{"formula": "SnKSe₃", "sg": "P1̄, triclinic", "xc": "r²SCAN+rVV10", "principal EFG component Vzz at the K site [×10²¹ V/m²]": 0.66, "K quadrupolar asymmetry parameter ηQ": 0.42, "absolute value of the nuclear quadrupole coupling constant of potassium [MHz]": 0.966, "highest zero-field quadrupole resonance frequency of the K nuclei [MHz]": 0.497, "principal EFG component Vzz at the Sn site [×10²¹ V/m²]": 5.73, "Sn quadrupolar asymmetry parameter ηQ": 0.66}
{"formula": "SnGaS₂", "sg": "I4/mcm, tetragonal", "xc": "DFT-HSE06", "calculated electronic band gap [eV]": 0.0}
{"formula": "LiPt3B", "sg": "P-62m", "xc": "DFT-r2SCAN", "ωp [eV]": 5.07, "root mean square (RMS) electron velocity on the Fermi surface [×10⁵ m/s]": 6.42, "ρ·λ [×10⁻¹⁶ Ω m²]": 13.3, "minimum plasma energy ħω_p [eV]": 3.38, "highest plasma frequency ωp in any direction [eV]": 7.36, "ρλ product along the best axis [×10⁻¹⁶ Ω m²]": 6.26}
{"formula": "WAl12", "sg": "Im-3", "xc": "DFT-r2SCAN", "principal EFG component Vzz at the W site [×10²¹ V/m²]": 0.00, "principal EFG component Vzz at the Al site [×10²¹ V/m²]": -2.11, "Al quadrupolar asymmetry parameter ηQ": 0.47, "absolute value of the nuclear quadrupole coupling constant of aluminum [MHz]": 7.47, "highest zero-field quadrupole resonance frequency of the Al nuclei [MHz]": 2.15}
{"formula": "Au₂Pd₅Ni₂", "sg": "P1̄, triclinic", "xc": "DFT-r2SCAN", "Ni-projected spin moment magnitude from a calculation with spin-orbit coupling [Bohr magnetons]": 1.12, "Pd-projected spin moment magnitude from a calculation with spin-orbit coupling [Bohr magnetons]": 0.18, "total spin moment M_spin with spin–orbit coupling (SOC) [μB per formula unit]": 2.99}
{"formula": "NdCsP₄O₁₂", "sg": "P2₁, monoclinic", "xc": "DFT-r2SCAN", "average Bader volume of Cs [Å³]": 37.7, "average Bader volume of Nd [Å³]": 16.1, "average Bader volume of P [Å³]": 2.9, "average Bader volume of O [Å³]": 16.9}
{"formula": "PtMgSr₂", "sg": "Cmcm, orthorhombic", "xc": "DFT-r2SCAN", "width of the hyperbolic region [eV]": 0.00, "average interband contribution to Im(ε) in the 800–2500 nm range": 29}
{"formula": "MnBr2", "sg": "P-3m1", "xc": "GW (G₀W₀@r²SCAN)", "calculated smallest direct band-gap energy Eg,dir [eV]": 5.40, "bandgap calculated with spin–orbit coupling (SOC) [eV]": 5.09, "spectral weight of the quasiparticle peak at the VBM": 0.79, "Z_CBM": 0.75, "experimental value": "MnBr2 (P-3m1): band gap 5.1 eV (film, 2 layers, 1.7 K, scanning tunnelling spectroscopy)"}
{"formula": "HoN", "sg": "Fm3̄m, cubic", "xc": "r²SCAN shifted to the HSE06 gap", "remark": "4f levels left out", "refractive index in the long-wavelength limit": 2.99, "electronic dielectric constant": 8.94, "real part of the complex refractive index at 589 nm": 2.98, "direct absorption onset at α = 1 μm⁻¹ [eV]": 1.36, "calculated absorption onset relative to the band gap [eV]": 0.47, "direct absorption onset at α = 10 μm⁻¹ [eV]": 1.50}
{"formula": "Fe₂Mg₄LiH₁₃", "sg": "P6₃/mmc, hexagonal", "xc": "DFT-r2SCAN", "mean net atomic charge of Li from Bader analysis [e]": 0.90, "mean net atomic charge of Mg from Bader analysis [e]": 1.69, "mean net atomic charge of Fe from Bader analysis [e]": 0.06, "mean net atomic charge of H from Bader analysis [e]": -0.60}
{"formula": "Ba2Pt6SbP", "sg": "C2/m", "xc": "DFT-r2SCAN", "width of the hyperbolic region [eV]": 0.00, "average interband contribution to Im(ε) in the 800–2500 nm range": 28}
{"formula": "MoCaO₃", "sg": "P2₁/c, monoclinic", "xc": "r²SCAN+U", "elastic constant C11 [GPa]": 358, "elastic constant C12 [GPa]": 91.7, "elastic constant C13 [GPa]": 98.5, "elastic constant C22 [GPa]": 257, "elastic constant C23 [GPa]": 161, "elastic constant C33 [GPa]": 300}